Calculated properties

Task: estimate the r2SCAN+D4 result for σ-Ta2Al (space group P4_2/mnm, no. 136).
Answer: volume 16.9 Å³/atom

In the lab, Rb2O (Fm-3m) shows a volume of 25.52 Å³/atom (diffraction).
Q: What does vdW-DF-cx give for antifluorite rubidium monoxide?
A: The volume is 25.2 Å³/atom.

In experiments on ZrRh3 (Pm-3m), the volume is 15.14 Å³/atom (diffraction).
Q: What does HSEsol give for L12 ZrRh3?
A: The volume is 14.6 Å³/atom.

Task: estimate the LAK result for 1T-zirconium disulfide (space group P-3m1, no. 164).
Answer: volume 24.2 Å³/atom

Measurements on Na2O2 (P-62m) find a volume of 12.40 Å³/atom (diffraction).
Q: What does PET-MAD (a learned potential that was trained on r2SCAN), at its own relaxed structure and not DFT's give for sodium peroxide (Na2O2) (space group P-62m, no. 189)?
A: The volume is 12.1 Å³/atom.

Measurements on CrF2 (P21/c) find a volume of 12.96 Å³/atom (diffraction).
Task: estimate the DFT (LDA) result for chromium(II) fluoride (CrF2) (space group P2_1/c, no. 14).
Answer: volume 12.1 Å³/atom

Experiment gives CsH (Fm-3m) a volume of 32.40 Å³/atom (diffraction).
Task: estimate the AFQMC result for rock-salt cesium hydride (geometry: r2SCAN-rVV10) (remark: in a supercell of 8 atoms, carried to the infinite crystal by the RPA).
Answer: volume 31.4 Å³/atom

As measured, Nd2Te3 (Pnma) has a volume of 31.72 Å³/atom (153 K, diffraction).
Task: estimate the BEEF-vdW result for Nd2Te3 (space group Pnma).
Answer: volume 33.6 Å³/atom

When MoO2 (P21/c) is measured, the volume is 10.83 Å³/atom (diffraction).
Task: estimate the DFT (r2SCAN) result for monoclinic MoO2 (space group P21/c).
Answer: volume 11.0 Å³/atom

In the lab, CeAl2 (Fd-3m) shows a volume of 21.74 Å³/atom (diffraction).
Q: What does r2SCAN+D3 give for cerium dialuminide (CeAl2) (space group Fd-3m, no. 227)?
A: The volume is 20.8 Å³/atom.

Task: estimate the r2SCAN+D4 result for spinel ZnGa2O4 (space group Fd-3m).
Answer: volume 10.2 Å³/atom

As measured, NaLuS2 (R-3m) has a volume of 21.69 Å³/atom (300 K, diffraction).
Q: What does revPBE+D3 give for NaLuS2 (space group R-3m)?
A: The volume is 20.7 Å³/atom.